Q: What does DFT-HSE06 give for Nb2MoSi2 (P4/mbm)?
A: The density of states within about 0.4 eV of the Fermi level is 0.459 states/eV per atom.

Task: estimate the vdW-DF-cx result for a neutral H vacancy (site 3 of 4) in H8CdCuO4Cl4 (P-1) (36-atom cell).
Answer: net spin moment of the cell 1 μB and largest spin moment on one atom 0.522 μB

Q: What does DFT-HSE06 give for Cu replacing Rh in HfRh2Zn (Fm-3m) (1 in 16)?
A: The density of states within about 0.4 eV of the Fermi level is 0.255 states/eV per atom.

Task: estimate the DFT-PBEsol result for Mg5Rh4Pd (P4/mmm).
Answer: lowest optical phonon at the zone centre (negative if imaginary) 69.97 cm⁻¹

Task: estimate the SevenNet-l3i5 (machine-learned potential) result for a neutral Zr vacancy (14-fold site) in Zr6IrTe2 (P31m) (27-atom cell, from the pure elements).
Answer: formation energy 1.48 eV

Task: estimate the SevenNet-0 (machine-learned potential) result for I replacing Te (site 6 of 7) in Mo3VSeTe7 (P3m1) (1 in 21) (remark: doubtful: it includes the strain energy of another functional's geometry).
Answer: substitution energy 0.05 eV

Q: What does DFT-r2SCAN give for SrHgPb (P6_3mc)?
A: The lattice constant a is 5.046 Å, the lattice constant c is 8.303 Å, the density is 8.985 g/cm³, the mean distance to the nearest neighbour is 3.118 Å and the shortest distance between two atoms is 3.015 Å.
Measurements on it find a = 4.995, c = 8.172 Å (cell quoted from ICSD entry 602710).

Task: estimate the DFT-r2SCAN result for Sc4GaN3 (P6_3/mmc).
Answer: lattice constant a 3.200 Å and lattice constant c 24.41 Å